According to DFT-PBEsol, Mg2ZrO4 [#122] (remark: doubtful) has an incompressibility of 73 GPa.

According to DFT-PBE, InGa3P2As2 [#42] has an incompressibility of 64 GPa.

At the DFT (LDA) level, Zn2SeTe [#115] shows an incompressibility of 63 GPa.

At the DFT-PBEsol level, Na3LiH4 [#221] shows an incompressibility of 27 GPa.

According to Stillinger-Weber (force field), Zn3S2Te [#146] has an incompressibility of 92 GPa.

At the Stillinger-Weber (force field) level, Zn5SSe4 [I-4m2] shows an incompressibility of 70 GPa.

According to SevenNet-0 (machine-learned potential), LaCo2Ge [#166] has an incompressibility of 91 GPa.

At the GFN1-xTB (tight binding) level, CSi5 [C2/m] shows an incompressibility of 113 GPa.

At the DFT-PBEsol level, Fe3Ru [#221] (remark: doubtful) shows an incompressibility of 322 GPa.

In the lab, Ru (P63/mmc) shows a bulk modulus of 320.8 GPa (298 K, isothermal). At the PET-OMAD-S (machine-learned potential) level, fcc ruthenium metal shows an incompressibility of 327 GPa.

At the SevenNet-l3i5 (machine-learned potential) level, ZnSiN2 (zinc silicon nitride) [#160] shows an incompressibility of 185 GPa.

At the DFT-PBE level, NbMo2 [#69] shows an incompressibility of 230 GPa.

According to SevenNet-l3i5 (machine-learned potential), HgZn2O3 [#8] has an incompressibility of 98 GPa.

At the SevenNet-l3i5 (machine-learned potential) level, TaWMoAsP2 [#8] shows an incompressibility of 183 GPa.

Experiment gives HfGeO4 (I41/a) a bulk modulus of 242 GPa (high-pressure angle-dispersive powder X-ray diffraction). At the DFT-PBE level, HfGeO4 (hafnium germanate) [#7] shows an incompressibility of 199 GPa.

At the MACE-MPA-0 (machine-learned potential) level, thortveitite-type manganese pyrovanadate (remark: not the ground state) shows an incompressibility of 103 GPa.

At the PET-MAD-S 1.6 (machine-learned potential) level, Ca4F6BrCl [#6] shows an incompressibility of 45 GPa.

At the SevenNet-l3i5 (machine-learned potential) level, CuAu-ordered GaAlAs2 [P-4m2] shows an incompressibility of 63 GPa.

According to PET-MAD-S 1.6 (machine-learned potential), Ti4NbRuC3N3 [#6] has an incompressibility of 243 GPa.

According to MACE-MPA-0 (machine-learned potential), YSc3B8 [#191] has an incompressibility of 209 GPa.

At the DFT-PBE level, Co3Au [#221] shows an incompressibility of 180 GPa.

At the PET-MAD-S 1.6 (machine-learned potential) level, SnPbGe2 [#6] shows an incompressibility of 47 GPa.

According to SevenNet-0 (machine-learned potential), W3Ge2Si4 [#42] has an incompressibility of 189 GPa.

At the GFN1-xTB (tight binding) level, SnSi4C5 [#160] shows an incompressibility of 199 GPa.

According to MACE-MPA-0 (machine-learned potential), Ga4Al3InO12 [R3] has an incompressibility of 201 GPa.

At the MACE-MPA-0 (machine-learned potential) level, MoGeSi [I4mm] shows an incompressibility of 189 GPa.

At the MACE-MPA-0 (machine-learned potential) level, YInAl2O6 [R3] shows an incompressibility of 175 GPa.

According to DFT-PBEsol, TaNbP4 [#8] has an incompressibility of 172 GPa.

According to GFN1-xTB (tight binding), SnSiGe2 [#8] has an incompressibility of 67 GPa.

According to PET-MAD-S 1.6+D3(BJ) (machine-learned potential), BiSbSeTe2 [#160] has an incompressibility of 32 GPa.

According to PET-OMat-S (machine-learned potential), FeCo2Ni3 [#12] has an incompressibility of 166 GPa.

At the DFT-PBE level, Al3PN2 [Cmc21] shows an incompressibility of 145 GPa.